Calculated properties

ordered Mg1.5Zn0.5Au (P-3m1); DFT (r2SCAN); atomic volume 17.4 A^3/atom
rhombohedral Al4C3 (R-3m); r2SCAN+rVV10; atomic volume 11.4 A^3/atom [expt.: volume 11.42 Å³/atom (diffraction)]
Be2Se3Zn (Cc); DFT (r2SCAN); atomic volume 18.9 A^3/atom
Al2GeN4Zn (Pmn21); hybrid DFT (HSE06); atomic volume 10.9 A^3/atom
monoclinic InO4Ta; B3LYP; atomic volume 12.4 A^3/atom [expt.: volume 11.98 Å³/atom (diffraction)]
C40 NbSi2; DFT (r2SCAN); atomic volume 14.6 A^3/atom [expt.: volume 14.60 Å³/atom (diffraction)]
MoSi6Ti2 (C222); DFT (r2SCAN); atomic volume 13.7 A^3/atom
Ba2Se3Zn (Pnma); r2SCAN+rVV10; atomic volume 29.6 A^3/atom
La2SbTe3 (P-4m2); r2SCAN+rVV10; atomic volume 31.4 A^3/atom
BaPt5Si12 (C2/m); DFT (r2SCAN); atomic volume 17.0 A^3/atom
La3NiPt (P21/m); DFT (r2SCAN); atomic volume 27.1 A^3/atom
Al35As18P18V (Pm); r2SCANh; atomic volume 21.6 A^3/atom
ordered Na0.5Li0.5Bi (P4/mmm); DFT (r2SCAN); atomic volume 26.2 A^3/atom
Ni2SbSe2 (P63/mmc); r2SCAN+rVV10; atomic volume 18.1 A^3/atom
ZrOSe (P213); r2SCANh; atomic volume 16.6 A^3/atom
Sr19Al9N9 (C2/m); r2SCAN+rVV10; atomic volume 25.7 A^3/atom